DFT results

ThMgAsN [R3̄m]; DFT-r2SCAN; volume: 20.3 Å³ per atom
orthorhombic PtSi; r2SCAN+rVV10; bulk modulus: 196 GPa
BaSrHfGeO6 [F-43m], (210) surface; DFT-r2SCAN; surface energy: 1.47 J/m²
BaSiN₂ [Cmce]; DFT-HSE06; calculated least direct gap: 4.28 eV; calculated band gap with spin-orbit coupling: 4.12 eV [measured: band gap 4.1 eV (powder, diffuse reflectance), optical gap 4.1 eV (roughly, at an unstated temperature)]
platinum titanium oxide (Pt₂TiO₆) [P4₂/mnm]; r2SCAN+U; bulk modulus: 256 GPa
In2SbP [I-42d]; r2SCAN+rVV10; density: 5.35 g/cm³; energy above competing phases: 22 meV/atom; cohesive energy: 3.16 eV/atom
Mn₁₆O₄₈BrCl₁₅ [Pm]; HSE06+D3; net magnetic moment: 0.00 μB per atom
intermetallic PdZn [Pnma]; DFT-r2SCAN; net magnetic moment: 0.00 μB per atom
intermetallic WPt [R3̄m]; DFT-r2SCAN; volume: 15.4 Å³ per atom
calcium magnesium selenide (CaMgSe₂) [R3̄m]; DFT-r2SCAN; bulk modulus: 58 GPa
sodium tungsten oxide (Na₂W₄O₁₃) [P1̄]; DFT-r2SCAN; shear modulus: 29 GPa; Young's modulus: 76 GPa
potassium tin phosphide (KSnP) [P6₃mc]; DFT-r2SCAN; formation energy: -0.46 eV per atom
sodium aluminum telluride (Na₃AlTe₃) [Cmce], start: r²SCAN; GW (G0W0@r2SCAN); calculated band gap: 4.05 eV
titanium oxide (Ti₂O₃) [Cc]; r2SCAN+U; shear modulus: 78 GPa; Young's modulus: 195 GPa [measured: Ti2O3 (R-3c): shear modulus 94.5 GPa]
AlPoAt [Pnma]; r2SCAN+rVV10; formation energy: -0.40 eV per atom
Nb4Pt4In3Ga [I-42m]; evGW0; calculated band gap: 0.91 eV
yttrium hafnium nitride (Y₂₀Hf₉N₃₂) [R32]; DFT-HSE06; net magnetic moment: 0.00 μB per atom
Sc2S3 [Pnma]; DFT-HSE06; calculated least direct gap: 1.14 eV [measured: Sc2S3 (Fddd): band gap 2.8 eV]
intermetallic Li₃PtAl [R3m]; DFT-r2SCAN; net magnetic moment: 0.00 μB per atom
AgC₁₂As₄N₁₂F₃₁ [P1]; HSE06+D3; calculated band gap: 3.87 eV
rocksalt MgO; r2SCAN+U; density: 3.60 g/cm³ [measured: density 3583 kg/m³ (periclase)]
Ti₃WGe₄Sb₂Te₂ [P4mm]; DFT-r2SCAN; formation energy: -0.33 eV per atom
Bi₆MoO₉Cl₆ [C2/m]; DFT-HSE06; calculated least direct gap: 3.37 eV; calculated band gap with spin-orbit coupling: 3.15 eV
zincblende GeSi [F4̄3m]; evGW0; calculated band gap: 1.30 eV [measured: Si0.5Ge0.5 (alloy, amorphous): optical gap 1.43 eV (film, hydrogenated a-Si,Ge:H, about 50 at.% Ge, magnetron sputtered, Tauc plot)]
lanthanum tantalum oxide (La₅Ta₂O₁₂) [C2/m]; DFT-r2SCAN; density: 6.98 g/cm³; energy above competing phases: 38 meV/atom; cohesive energy: 7.23 eV/atom
Li₂(NH₃)₂Te [C2/m], (001) surface; band alignment in G0W0 (on r2SCAN's bands); ionisation energy by G0W0 at the most stable face: 4.22 eV; electron affinity by G0W0: -0.07 eV
Ba₄GeTe₂ [Pbam]; r2SCAN+rVV10; bulk modulus: 25 GPa
lithium strontium silicide (LiSr₂Si₃) [Fddd]; DFT-HSE06; calculated band gap: 0.00 eV
epsilon-Fe2N-type V₂C, (112̄1) surface; DFT-r2SCAN; work function: 4.59 eV
Ga₂₃Ge₂As₁₂P₁₁ [P3m1], spin-restricted; DFT-HSE06; density: 4.74 g/cm³
CsTmZrSe4 [P-1]; DFT-HSE06 (remark: 4f levels left out); calculated least direct gap: 1.99 eV
BiHf₅Si₅BO₂₄ [Imm2]; r2SCAN+rVV10; net magnetic moment: 0.00 μB per atom